InBNP in R3m; SCAN+rVV10; enthalpy of formation -0.3 eV/atom
RhCu2Al in P4mm, no. 99; r2SCAN; phonon contribution to the basal-plane electrical resistivity at 300 K 7.942 micro-ohm cm; phonon contribution to the c-axis resistivity at 300 K 16.95 micro-ohm cm; electron-phonon coupling constant λ 0.230; mean free path of electrons at 300 K 15.27 nm
rock-salt CdS in Fm-3m, +3% biaxial strain in the (111) plane; HSE06; theoretical band gap 1.1 eV [lab value: unstrained CdS (phase not stated): band gap = 2.4 eV (direct, bulk)]
wurtzite zinc monoselenide; rMGGAC; theoretical band gap 2.7 eV [lab value: band gap = 2.8 eV (wurtzite, 300 K, direct)]
Mg3Pt2Au in P4/mmm, no. 123; PET-OMAD-S (machine-learned potential); shear modulus (VRH average) 47.63 GPa; Young's modulus (Voigt–Reuss–Hill average) 125.0 GPa; C11 169.1 GPa; C12 73.58 GPa; C13 96.23 GPa; C33 131.6 GPa
ordered In0.75Ga0.25Sb in R3m, no. 160; HLE17; density of states within about 0.2 eV of the Fermi energy 0.040 states/eV per atom
rhombohedral arsenic(III) telluride, (0001)-plane biaxial strain: +0.8%; r2SCAN+D3(BJ); atomic volume 28 Å^3/atom [lab value: unstrained As2Te3 (C2/m): volume = 28.25 Å³/atom (diffraction)]
AuPdSn in F-43m, no. 216; LDA; theoretical band gap 0.0 eV
CsZn4P2As in P4/mmm; PBEsol; shear modulus (VRH average) 25.53 GPa; Young's modulus (Voigt–Reuss–Hill average) 63.46 GPa; C11 103.8 GPa; C12 15.50 GPa; C13 21.33 GPa; C33 57.18 GPa
WMo2SSe5 in Cm, no. 8; rev-vdW-DF2 (remark: doubtful); m_e* 0.62 m0
TiGaSi in Cmcm, no. 63, (001)-plane biaxial strain: +1.2%; PBEsol; density of states within about 0.2 eV of the Fermi energy 0.518 states/eV per atom; strain energy E_s 2.971 meV atom⁻¹; average in-plane stress (tensile positive) 2.580 GPa
ZrPdIn in P6_3/mmc, no. 194; r2SCAN; density of states within about 0.2 eV of the Fermi energy 0.494 states/eV per atom
digallium tetraiodide in C2/m, no. 12; rVV10; cell length a 10.50 angstrom; lattice parameter b 8.566 angstrom; unit cell dimension c 5.488 angstrom; D_calc 4.411 g/cm^3; nearest-neighbor distance averaged over all atoms 2.599 angstrom; β (conventional cell) 99.13 degrees
GaAl3P3Sb in Amm2; PBEsol; atomic volume 22 Å^3/atom
ordered RbMg0.5Cd0.5F3 in Fm-3m, no. 225; PBEsol (remark: without LO-TO splitting); maximum zone-center phonon frequency (no LO-TO splitting) 486 cm⁻¹
post-perovskite calcium metastannate, under uniaxial strain of -1% in the [100] direction; r2SCAN0; theoretical band gap 5.6 eV [lab value: unstrained CaSnO3 (orthorhombic perovskite): band gap = 4.4 eV]
Cs2KNa3F6 in C2, no. 5; PBEsol; m_e* 0.51 m0
CaAlYZn in P4mm, no. 99; PBEsol; C13 41.19 GPa; C33 71.91 GPa; C44 47.63 GPa; Drude plasma energy ħω_p averaged over directions 3.520 eV; ω_p (basal plane) 3.556 eV; c-axis Drude plasma frequency 3.446 eV
Y4C2SbP in P-6m2, no. 187; r2SCAN; density of states within about 0.2 eV of the Fermi energy 0.307 states/eV per atom
molybdenum monophosphide in Cmcm, no. 63, keeping the CrP lattice; PBEsol; lowest q = 0 optical phonon frequency ν_opt (minus sign if imaginary) 174.2 cm⁻¹
BaMoBiO6 in P312, no. 149; HSE06 (remark: without LO-TO splitting); maximum zone-center phonon frequency (no LO-TO splitting) 724 cm⁻¹
barium metasilicate in Pm-3m, no. 221, keeping the SrSiO3 lattice; HSE06; lowest q = 0 optical phonon frequency ν_opt (minus sign if imaginary) 306.3 cm⁻¹
TiPdCuAu in I-4m2, no. 119; PBEsol; magnetic moment 0.1 μB/atom
FeNiPd7 in Fmm2, no. 42; r2SCAN; density of states within about 0.4 eV of the Fermi energy 0.771 states/eV per atom; spin polarization near the Fermi level -47.42 %; highest spin moment of any atom 3.560 μ_B; mixing energy relative to Fe2Pd7 and Ni2Pd7 in the Fmmm structure -18.74 meV atom⁻¹
moganite (silicon(IV) oxide), (010)-plane biaxial strain: +1%; HISS; theoretical direct gap E_g,dir 8.998 eV [lab value: unstrained SiO2 (P42/mnm): optical gap = 8.75 eV (single crystal, 290 K, optical absorption threshold)]
LaCoNiP2 in I-4m2, no. 119, (001) biaxial strain, ε_∥ = +2%, ε_⊥ = 0; PET-OMat-S (machine-learned potential); strain energy E_s 10.18 meV atom⁻¹; average in-plane stress (tensile positive) 4.817 GPa
TiNb2 in Cmmm, no. 65; HSE06; density of states within about 0.2 eV of the Fermi energy 1.107 states/eV per atom
Si6C3Sn2Ge in Fmm2, no. 42; HSE06; m_e* 0.21 m0
AuCuInGaTe2Se2 in P1, no. 1; PBEsol; aggregate shear-wave velocity V_S 1.760 km s⁻¹; Θ_D (elastic) 196.9 K
IrPtAg2Cu6 in Pm; vdW-DF-cx; theoretical band gap 0.0 eV
Mo6Mn4CoPd in I4/mmm, no. 139, keeping the V6Mn4CoPd lattice; PBEsol; theoretical band gap 0.0 eV
YSi2TaSe8 in I-4m2, no. 119; MACE-MPA-0 (machine-learned potential); lowest q = 0 optical phonon frequency ν_opt (minus sign if imaginary) -39.68 cm⁻¹